Simulation summary

1. AgMn<sub>2</sub>InTe<sub>4</sub> [I-42m, no. 121], +0.75% equibiaxial strain in (001): DD-RSH-CAM calculated band-gap energy 2.1 eV
2. silver gallium selenide [P-4m2, no. 115], +0.8% strain applied along the [110] axis: LAK calculated lowest direct bandgap 0.568 eV [measured: unstrained AgGaSe2 (I-42d): band gap = 1.83 eV (direct)]
3. ScTiAl<sub>6</sub> [P4/mmm, no. 123]: r2SCAN length of lattice vector a 4.023 Å, length of lattice vector c 8.035 Å, D<sub>calc</sub> 3.253 g/cm^3, average nearest-neighbor distance ⟨d<sub>NN</sub>⟩ 2.814 Å
4. BaAuZn<sub>2</sub> [R3m, no. 160]: PBEsol electronic density of states near the Fermi level (within about 0.2 eV) 0.533 states/eV per atom, average Fermi velocity 5.665 10⁵ m/s, Voigt–Reuss–Hill shear modulus 16.96 GPa, isotropic Young's modulus in the Voigt–Reuss–Hill (VRH) scheme 45.61 GPa, C<sub>11</sub> 101.0 GPa, C<sub>12</sub> 46.44 GPa
5. Ga<sub>3</sub>Al<sub>3</sub>P<sub>2</sub>As<sub>4</sub> [P3m1, no. 156]: PET-MAD-S 1.6 (machine-learned potential) bulk modulus K 71 GPa
6. Mn<sub>6</sub>GaSn<sub>2</sub>Si<sub>3</sub> [Cmmm, no. 65], 16 GPa: PBEsol length of lattice vector a 3.968 Å, b-axis lattice constant 11.86 Å, length of lattice vector c 5.948 Å, D<sub>calc</sub> 8.553 g/cm^3, average nearest-neighbor distance ⟨d<sub>NN</sub>⟩ 2.396 Å, d<sub>min</sub>(Mn–first shell) 2.333 Å
7. PtCu<sub>2</sub>Al [P4/mmm, no. 123]: PET-OMAD-S (machine-learned potential) bulk modulus K 173 GPa
8. ordered Hf<sub>0.5</sub>Zr<sub>0.5</sub>O<sub>2</sub> [Cmmm, no. 65]: r2SCAN-L volume 13 Å³/atom
9. Lu<sub>2</sub>SnN [R-3m, no. 166]: SevenNet-l3i5 (machine-learned potential) bulk modulus K 131 GPa
10. Fr<sub>2</sub>LuInI<sub>6</sub> [Fm-3m, no. 225]: DD-RSH-CAM calculated band-gap energy 4.0 eV
11. Sc<sub>3</sub>TiZn<sub>4</sub> [P4/mmm, no. 123]: PBEsol room-temperature resistivity 49 μΩ·cm
12. Sc<sub>8</sub>Zr<sub>2</sub>ZnHg [I4/mmm, no. 139], -2% strain applied along the [110] axis: HSE06 electronic density of states near the Fermi level (within about 0.4 eV) 0.970 states/eV per atom, total energy per atom referenced to zero strain 2.448 meV/atom, uniaxial stress (tension positive) -1.403 GPa
13. Cu3Au-type Mn<sub>3</sub>Ge, -2.4% strain applied along the [001] axis: LAK electronic density of states near the Fermi level (within about 0.2 eV) 0.944 states/eV per atom, average Fermi velocity 3.804 10⁵ m/s, spin polarisation in the vicinity of the Fermi level -60.99 %, highest spin magnetic moment among all atomic sites 3.920 μB [measured: unstrained Mn3Ge (Pm-3m): ordered moment = 0.87 μB (powder, for Mn, saturation magnetisation per Mn)]
14. In2ZrF6 [P-3m1], -3.6% biaxial strain in the (0001) plane: r2SCAN+rVV10 total energy per atom referenced to zero strain 6.919 meV/atom, mean in-plane stress (negative in compression) -1.798 GPa
15. ruthenium(III) oxide [C2/c, no. 15], in the unit cell of Nb<sub>2</sub>O<sub>3</sub>: PBEsol average nearest-neighbor distance ⟨d<sub>NN</sub>⟩ 2.022 Å, mean Ru-site bond distance (CN = 6) 2.117 Å
16. Na3SrCa2AsSb2 [Amm2]: r2SCAN hole eff. mass (directional harmonic avg.) 0.319 m₀, highest Γ-point phonon frequency of the simulation cell 221.8 1/cm, formation energy referenced to the P-62m phases of Na<sub>3</sub>Sr<sub>3</sub>AsSb<sub>2</sub> and Na<sub>3</sub>Ca<sub>3</sub>AsSb<sub>2</sub> 1.860 meV/atom
17. CdAl<sub>4</sub>P<sub>4</sub>S [R3m, no. 160]: PBEsol bulk modulus K 82 GPa
18. MgZn<sub>3</sub>Se<sub>3</sub>Te [P3m1, no. 156], -1% equibiaxial strain in (11-20): HSE06 strain along the (11-20) plane normal 0.875 %
19. InGaYP<sub>3</sub> [P6<sub>3</sub>mc, no. 186]: r2SCAN+rVV10 hole eff. mass (directional harmonic avg.) 0.378 m₀
20. K2PbSb2 [Ibam]: r2SCAN volume 42 Å³/atom
21. Al<sub>4</sub>Si<sub>3</sub>GeP<sub>4</sub> [Cm, no. 8]: r2SCAN hole eff. mass (directional harmonic avg.) 0.286 m₀, highest Γ-point phonon frequency of the simulation cell 488.9 1/cm, formation energy referenced to the R3m phases of AlSiP and AlGeP 8.560 meV/atom
22. Ti<sub>2</sub>AlSb<sub>3</sub> [P-4m2, no. 115]: optB88-vdW electronic density of states near the Fermi level (within about 0.2 eV) 0.518 states/eV per atom
23. Al2Sn2Si2O11 [P-1]: HSE06+D3(BJ) calculated band-gap energy 3.9 eV
24. La<sub>4</sub>AlPt<sub>3</sub>Ge<sub>4</sub> [C2, no. 5]: HSE06 calculated band-gap energy 0.0 eV